Computed values

1. cubic ScFe$_2$P (Fm$\bar{3}$m, cubic), start: r²SCAN: G₀W₀@r²SCAN minimum direct G0W0 band gap (r2SCAN starting point) 0.92 eV, smallest vertical gap minus band gap by single-shot GW on r2SCAN orbitals 0.04 eV
2. triclinic HgV$_2$O$_6$ (P$\bar{1}$, triclinic): G₀W₀@r²SCAN minimum direct G0W0 band gap (r2SCAN starting point) 4.10 eV, smallest vertical gap minus band gap by single-shot GW on r2SCAN orbitals 0.12 eV
3. K2HgTe2 (Ibam): G₀W₀@r²SCAN minimum direct G0W0 band gap (r2SCAN starting point) 2.58 eV, smallest vertical gap minus band gap by single-shot GW on r2SCAN orbitals 0.23 eV
4. tetragonal Ga$_2$TeSe$_2$ (I4$_1$md, tetragonal): G₀W₀@r²SCAN minimum direct G0W0 band gap (r2SCAN starting point) 3.19 eV, smallest vertical gap minus band gap by single-shot GW on r2SCAN orbitals 0.18 eV
5. wurtzite-derived Zn$_3$MoN$_4$, start: r²SCAN: G₀W₀@r²SCAN minimum direct G0W0 band gap (r2SCAN starting point) 3.57 eV, smallest vertical gap minus band gap by single-shot GW on r2SCAN orbitals 0.23 eV
6. rhombohedral SrTiO$_3$ (R3m, rhombohedral): G₀W₀@r²SCAN minimum direct G0W0 band gap (r2SCAN starting point) 4.21 eV, smallest vertical gap minus band gap by single-shot GW on r2SCAN orbitals 0.45 eV; vs lab value: SrTiO3 (Pm-3m): smallest direct gap = 3.74 eV (photoelectrolysis quantum efficiency)
7. CsNa2AsS4 (I-42m): G₀W₀@r²SCAN minimum direct G0W0 band gap (r2SCAN starting point) 4.35 eV, smallest vertical gap minus band gap by single-shot GW on r2SCAN orbitals 0.00 eV
8. SeS2 (P-3m1), start: r²SCAN: G₀W₀@r²SCAN minimum direct G0W0 band gap (r2SCAN starting point) 1.08 eV, smallest vertical gap minus band gap by single-shot GW on r2SCAN orbitals 0.25 eV
9. orthorhombic WMoSe$_4$ (Pmm2, orthorhombic), start: r²SCAN: G₀W₀@r²SCAN minimum direct G0W0 band gap (r2SCAN starting point) 1.86 eV, smallest vertical gap minus band gap by single-shot GW on r2SCAN orbitals 0.28 eV; vs lab value: WMoSe4 (alloy, P63/mmc): smallest direct gap = 1.56 eV (optical absorption at room temperature)
10. trigonal AgZr$_2$S$_3$Cl$_3$ (P31m, trigonal): G₀W₀@r²SCAN minimum direct G0W0 band gap (r2SCAN starting point) 3.44 eV, smallest vertical gap minus band gap by single-shot GW on r2SCAN orbitals 0.08 eV
11. kyawthuite (BiSbO$_4$), start: r²SCAN: G₀W₀@r²SCAN minimum direct G0W0 band gap (r2SCAN starting point) 4.65 eV, smallest vertical gap minus band gap by single-shot GW on r2SCAN orbitals 0.06 eV
12. tetragonal Hg$_2$SnS$_4$ (I$\bar{4}$, tetragonal): G₀W₀@r²SCAN minimum direct G0W0 band gap (r2SCAN starting point) 1.79 eV, smallest vertical gap minus band gap by single-shot GW on r2SCAN orbitals 0.00 eV